formula; space group; system; theory; theoretical band gap [eV]; measured
ordered Mg₀.₅Zn₀.₅O; P3m1; -; r²SCAN; 2.31; Mg0.5Zn0.5O (alloy, P63mc): band gap 4.5 eV (film)
YSc₂In₂N₅ (yttrium scandium indium nitride); Imm2; (010) facet, 4.6 Å thick layer; LDA; 1.10; -